DFT results

* cubic perovskite BaZrO3, (111) plane strained biaxially by +2%: MACE-MPA-0 (machine-learned potential) energy relative to the unstrained cell 10.18 meV/atom, mean in-plane stress, positive in tension 5.184 GPa
* CsRbFCl (space group P4mm): PBE+D3(BJ) (remark: doubtful: it includes the strain energy of another functional's geometry) formation energy -2.37 eV per atom
* KLaHf2O6 (space group I-42m): DFT-HSE06 calculated band gap 5.61 eV
* NaSi2N3 (space group Cmc21), -2.4% strain applied along the [010] axis: GW (G0W0@PBE) calculated smallest direct gap 6.216 eV
* MgCd3O4 (space group Pm): DFT-PBEsol calculated band gap 0.26 eV
* NaNbSe2 (space group P63/mmc): DFT-PBE density 5.480 g/cm³, mean distance to the nearest neighbour 2.716 Å, lattice constant a 3.573 Å, lattice constant c 15.01 Å, mean distance from the Se site to its 7 nearest neighbours 2.865 Å; vs experiment: a = 3.476, c = 15.366 Å (diffraction)
* SrCaHf2O6 (space group P4/mmm): DFT (LDA) (remark: doubtful) hole mass (harmonic mean over directions) 1.241 m_e
* Ga2Al3P4As (space group R3m): DFT-PBE (remark: doubtful) electron effective mass 0.37 electron masses
* InGa2AlO6 (space group R3): revPBE+D3(BJ) electron effective mass 0.25 electron masses
* β-BiI, (001) plane strained biaxially by +1.5%: PBE+D3(BJ) energy relative to the unstrained cell 2.142 meV/atom, mean in-plane stress, positive in tension 0.598 GPa
* ordered Sn0.75Ge0.25O2 (space group Cmmm), +2% strain applied along the [010] axis: HSE06@PBE calculated band gap 2.58 eV
* monoclinic TiO, (001) plane strained biaxially by +1%: DFT-r2SCAN (remark: doubtful) density of states within about 0.2 eV of the Fermi level 0.270 states/eV per atom